Simulation summary

With hybrid DFT (HSE06), we obtain for praseodymium oxytelluride (I4/mmm, No. 139) (remark: doubtful) a theoretical band-gap energy of 2.64 eV. In the lab, Pr2O2Te (I4/mmm) shows a band gap of 2.6 eV (powder, diffuse reflectance).
With r2SCAN+SOC, we obtain for Mg2Hf2Pt3 (Cm) a theoretical band-gap energy of 0.00 eV.
Calculations on a (001) film of Ir2Ni (about 12 Å thick ({110} on the underlying cubic axes), with Cu for the outermost Ir) with DFT-LDA yield a theoretical band-gap energy of 0.00 eV.
Calculations on Mg4AgCu (I422, No. 97) with r2SCAN+rVV10 yield a theoretical band-gap energy of 0.00 eV.
Calculations on a (10-10) slab of PbSnS2 (P-3m1, No. 164) (11.9 Å film) with HISS (remark: doubtful: the cells may differ in a second way, such as a distortion that only some of them made, so their differences needn't come from the stated change) yield a theoretical band-gap energy of 1.53 eV. When bulk PbSnS2 (Pnma) is measured, the optical gap is 1.05 eV.
Calculations on yttrium orthoaluminate (Pmc2_1, No. 26) with HSEsol yield a theoretical band-gap energy of 6.00 eV.
Calculations on a 2D form of chromium sulfide chloride (Pmmn, No. 59) (2 layers) with r2SCAN+rVV10 (remark: doubtful) yield a theoretical band-gap energy of 1.07 eV.
Calculations on a (110) film of ZrRhCuIn (about 9 Å thick) with HSE12+SOC yield a theoretical band-gap energy of 0.00 eV.